First-principles data

Cu₃Mg₂Pd₃ [#47], Cu-site Zn (next to 4 Cu, 4 Mg and 4 Pd), 1-in-12 replacement by HSE03 => D(E) averaged from about 0.4 eV below to about 0.4 eV above E_F 0.192 states/eV per atom
W2Si10C11N [P1] by r²SCAN+rVV10 => D(E) averaged from about 0.4 eV below to about 0.4 eV above E_F 0.395 states/eV per atom
Sr4Cu4ScAl3N4 [I4mm] by SOGGA11 => D(E) averaged from about 0.4 eV below to about 0.4 eV above E_F 0.276 states/eV per atom
Pt₄Ru₅ [#139], Pt-site Au, 1-in-12 replacement by r²SCAN+rVV10 => D(E) averaged from about 0.4 eV below to about 0.4 eV above E_F 0.940 states/eV per atom
Ni₁₂P₇Y₂ [#174] by DFT-r2SCAN => D(E) averaged from about 0.4 eV below to about 0.4 eV above E_F 0.509 states/eV per atom
Bi₃Pt₂Te [#147] by DFT-r2SCAN => D(E) averaged from about 0.4 eV below to about 0.4 eV above E_F 0.438 states/eV per atom
TaPt4Zn3 [P4/mmm], neutral Pt vacancy (next to 4 Pt, 4 Ta and 4 Zn), 32-atom cell by optB88-vdW => D(E) averaged from about 0.4 eV below to about 0.4 eV above E_F 0.373 states/eV per atom
AgCo₃Ti₈ [#123], Ag-site Cd, 1-in-4 replacement by DFT-PBEsol => D(E) averaged from about 0.4 eV below to about 0.4 eV above E_F 0.883 states/eV per atom, DOS spin polarization near E_F 0.59 %, highest spin moment of any atom 0.377 μB
LaPd₂Sc [#123], neutral La-on-Pd antisite, cell size N_atoms = 32 by DFT-PBEsol => D(E) averaged from about 0.4 eV below to about 0.4 eV above E_F 0.872 states/eV per atom
B₄Co₄Fe₃Ni [#8], Fe-site Mn (next to 4 B, 5 Co, 3 Fe and 3 Ni), 1-in-9 replacement by optPBE-vdW => D(E) averaged from about 0.4 eV below to about 0.4 eV above E_F 0.895 states/eV per atom, DOS spin polarization near E_F -40.50 %, total spin magnetic moment of the cell 31.38 μB, highest spin moment of any atom 2.489 μB
ordered Ta₀.₅Nb₀.₅W [#216], Nb-site Pb, 1-in-8 replacement by r²SCAN+SOC (remark: doubtful) => D(E) averaged from about 0.4 eV below to about 0.4 eV above E_F 0.683 states/eV per atom
Mo₂Nb₂W₃ [#166], neutral W-site vacancy (next to 1 Mo, 3 Nb and 4 W), cell size N_atoms = 28 by DFT-HSE06 => D(E) averaged from about 0.4 eV below to about 0.4 eV above E_F 0.495 states/eV per atom
PtAu2Zn [P4/mmm], In substituting for Au, 1 in 16 by SCAN+rVV10 => D(E) averaged from about 0.4 eV below to about 0.4 eV above E_F 0.201 states/eV per atom
Mn2AlB2 MAB phase [Cmmm] by MVS => D(E) averaged from about 0.4 eV below to about 0.4 eV above E_F 0.590 states/eV per atom, DOS spin polarization near E_F -24.46 %, highest spin moment of any atom 2.401 μB [experiment: ordered moment = 0.71 μB (for Mn, 1.6 K, neutron powder diffraction)]
GaMg₁₄Sn [#38] by DFT-PBEsol => D(E) averaged from about 0.4 eV below to about 0.4 eV above E_F 0.387 states/eV per atom
AlC₂Ta₃ MAX phase, Al-site Pt, 1-in-8 replacement by HISS => D(E) averaged from about 0.4 eV below to about 0.4 eV above E_F 0.268 states/eV per atom